Computed values

With mBEEF, we obtain for a neutral Hg-on-Cd antisite (site 1 of 4) in MgCd4HgS6 (Cm) (36-atom cell) a calculated widest gap in the density of states around E_F of 1.680 eV and a calculated gap between the highest occupied and lowest unoccupied levels of 1.680 eV. With r²SCANh, we obtain for Sn_Sb in monoclinic Na₂ScSbSe₄ (No. 10) (1/4 substitution) a calculated widest gap in the density of states around E_F of 1.347 eV and a calculated gap between the highest occupied and lowest unoccupied levels of 0.000 eV. With DD-r²SCANH, we obtain for monoclinic Ba₂ZnO₃ (No. 15) a calculated widest gap in the density of states around E_F of 5.527 eV and a calculated gap between the highest occupied and lowest unoccupied levels of 5.527 eV. With DFT (LDA), we obtain for Pb_Al (site 6 of 6) in triclinic Al₆PAsSb₄ (No. 1) (1/24 substitution) a calculated widest gap in the density of states around E_F of 0.256 eV and a calculated gap between the highest occupied and lowest unoccupied levels of 0.000 eV. Calculations on Cs_K in tetragonal KH₄F₅ (No. 88) (1/4 substitution) with HLE16 yield a calculated widest gap in the density of states around E_F of 10.14 eV and a calculated gap between the highest occupied and lowest unoccupied levels of 10.14 eV. Calculations on a 2D form of Pt₂S₃Se with MS-PBEl yield a calculated widest gap in the density of states around E_F of 1.842 eV and a calculated gap between the highest occupied and lowest unoccupied levels of 1.842 eV. With DFT (LDA), we obtain for a neutral Sb-on-I antisite in KMnSbI6 (P312) (27-atom cell) (remark: doubtful: the run may have ended in a false, metastable or unconverged electronic or spin state) a calculated widest gap in the density of states around E_F of 0.564 eV and a calculated gap between the highest occupied and lowest unoccupied levels of 0.110 eV. With DFT-r2SCAN, we obtain for S substituting for F (site 2 of 3) in FrY2F7 (Cmmm) (1 in 21) a calculated widest gap in the density of states around E_F of 4.022 eV and a calculated gap between the highest occupied and lowest unoccupied levels of 1.458 eV. With HSE06+D3(BJ), we obtain for P substituting for S (site 3 of 5) in Zr3Ti2S10 (P-1) (1 in 20) a calculated widest gap in the density of states around E_F of 0.714 eV and a calculated gap between the highest occupied and lowest unoccupied levels of 0.000 eV. With evGW@r²SCAN, we obtain for Ru_Ga in α-CuGaO₂ (with 14.3% ruthenium) a calculated widest gap in the density of states around E_F of 2.121 eV and a calculated gap between the highest occupied and lowest unoccupied levels of 2.121 eV. Experiment gives undoped CuGaO2 (R-3m) a band gap of 2.55 eV (powder, optical absorption). With HISS, we obtain for Oᵢ⁰ in monoclinic Sn₃Si₅ (No. 6) (supercell of 32 atoms) a calculated widest gap in the density of states around E_F of 1.068 eV and a calculated gap between the highest occupied and lowest unoccupied levels of 1.068 eV. With DFT-PBEsol, we obtain for Lu substituting for W in WO3 (P4/nmm) (1 in 8) (remark: doubtful: the moment doesn't fit the electron count, so bands are partly filled on this k-mesh) a calculated widest gap in the density of states around E_F of 1.280 eV and a calculated gap between the highest occupied and lowest unoccupied levels of 0.000 eV. As measured, WO3 (P21/c) has a band gap of 2.6 eV (n-type). With B1WC, we obtain for In_Al (site 1 of 3) in monoclinic MgAl₆HfN₈ (No. 12) (1/12 substitution) a calculated widest gap in the density of states around E_F of 2.576 eV and a calculated gap between the highest occupied and lowest unoccupied levels of 2.576 eV. With DFT-HSE06, we obtain for Pb_Ga in tetragonal LiGaI₄ (No. 82) (1/5 substitution) a calculated widest gap in the density of states around E_F of 2.295 eV, a calculated gap between the highest occupied and lowest unoccupied levels of 0.786 eV, a cell spin magnetic moment of 1 μ_B and a maximum site-projected spin moment of 0.158 μ_B. Calculations on monoclinic Sr₂CdTeO₆ (No. 12) with DFT-PBEsol yield a calculated widest gap in the density of states around E_F of 1.803 eV and a calculated gap between the highest occupied and lowest unoccupied levels of 1.803 eV. Experiment gives Sr2CdTeO6 (P21/c) a band gap of 3.8 eV (powder, diffuse reflectance). Calculations on N_O in tetragonal ReOCl₄ (No. 79) (1/5 substitution) with GW (G₀W₀@r²SCAN) (remark: doubtful) yield a calculated widest gap in the density of states around E_F of 1.408 eV and a calculated gap between the highest occupied and lowest unoccupied levels of 1.408 eV.